Simulation summary

When trigonal ScInYN₃ (No. 156) is calculated with DFT (PBEsol), the frequency of the lowest Γ-point optical mode (negative values denote imaginary frequencies) is 104.1 cm^-1, the average high-frequency dielectric constant is 9.360 and the static refractive index n(0) averaged over directions is 3.059.
We ran RPBE on trigonal PdTe₂ (No. 164) (ε_biax = +2.4% in the (0001) plane) and found that its average volume per atom is 27 Å3/atom. When unstrained PdTe2 (P-3m1) is measured, the volume is 23.90 Å³/atom (113 K, diffraction).
When half-Heusler LuPdSb is calculated with HSE03, the computed minimum vertical band gap is 1.200 eV.
We ran PET-OMAD-S (machine-learned potential) on tetra-auricupride (AuCu) and found that its C44 is 64.81 GPa, its Poisson's ratio (Hill) is 0.379, its polycrystalline longitudinal sound velocity is 3.701 km/s, its v_t (polycrystal) is 1.633 km/s and its elastic Debye temperature θ_D is 226.7 K.
We ran SevenNet-l3i5 (machine-learned potential) on tetragonal K₂MgF₄ (No. 139) and found that its formation energy is -3.2 eV per atom.
We ran DFT (PBEsol) on anti-CdI2-type Ta₂C (ε_biax = -1.2% in the (0001) plane) (remark: doubtful) and found that its Fermi velocity averaged over the Fermi surface is 4.140 10⁵ m/s.
When rhombohedral AlBAs₂ (No. 160) is calculated with DFT (PBEsol), the elastic Debye temperature θ_D is 468.6 K.
When AlB2-type LuB₂ is calculated with PBE+SOC, the computed band gap E_g is 0.0 eV.
We ran PET-OMat-S (machine-learned potential) on inverse perovskite Sr₃NSb and found that its average volume per atom is 28 Å3/atom.
We ran rev-vdW-DF2 on LaIn3 (Pm-3m) and found that its frequency of the lowest Γ-point optical mode (negative values denote imaginary frequencies) is 70.98 cm^-1.
When trigonal InAl₂N₃ (No. 164) is calculated with GLLB-SC, the computed minimum vertical band gap is 4.385 eV.
We ran DFT (PBEsol) on tetragonal YGaN₂ (No. 115) (ε_biax = -1% in the (001) plane) and found that its reciprocal of the direction-averaged inverse hole effective mass is 1.348 m_e, its Hill shear modulus is 30.04 GPa, its modulus of elasticity (Hill average) is 84.19 GPa, its C11 is 235.4 GPa and its C12 is 65.49 GPa.
We ran DFT (PBEsol) on LiF (Fm-3m) (+0.5% uniaxial strain along [001]) (remark: doubtful) and found that its effective mass of electrons is 0.88 m_e.
When TiN is calculated with PET-OMAD-S (machine-learned potential), the B_0 is 283 GPa. When it is measured, the bulk modulus is 292 GPa.
We ran DFT (PBE) on tetragonal HfRuNiSi₂ (No. 119) and found that its density of states N(E) averaged over approximately E_F ± 0.2 eV is 0.479 states/eV per atom.
We ran PET-OMAD-S (machine-learned potential) on rocksalt CsCl and found that its average volume per atom is 41 Å3/atom. In experiments on it, the volume is 43.24 Å³/atom (diffraction).